First-principles data

compound; space group; method; result; experiment
orthorhombic NaMgAu; Pnma; r²SCAN; E_form -0.38 eV atom⁻¹; -
monoclinic MgHf3N4; C2/m; r²SCAN, intrinsic part, bands filled at 300 K; "spin Hall conductivity (r2SCAN) -25 ħ/e S/cm; r2SCAN spin Hall conductivity with spin polarization parallel to the spin current 83 ħ/e S/cm"; -
monoclinic Sc5As2Se4; C2/m; r²SCAN+rVV10; net spin moment 0.00 μB/atom; -
CaSi2O5; Pbam; r²SCAN; atomic volume 9.5 Å³/atom; CaSi2O5 (C2/c): volume 10.00 Å³/atom (diffraction)
trigonal Mg2Ga2S5; P-3m1; r²SCAN+rVV10; "G-modulus 27 GPa; E-modulus 68 GPa"; -
tetragonal Hf5MnZn4; P4/mmm; r²SCAN; net spin moment 0.00 μB/atom; -
monoclinic CaCuGe2O6; C2/c; r²SCAN+U; "theoretical Kane parameter Ep for the transition across the lowest direct bandgap 0.01 eV; theoretical absorption onset offset E_onset − Eg 0.22 eV; double refraction for 589 nm light 0.097; real part of the complex refractive index at 589 nm 2.02"; -
rhombohedral Zr8C5; R-3m; r²SCAN; "r2SCAN λ⟨ω²⟩ with spin-orbit correction where applied 351 meV²; electron-phonon-coupling-weighted log-average phonon energy 30.1 meV"; -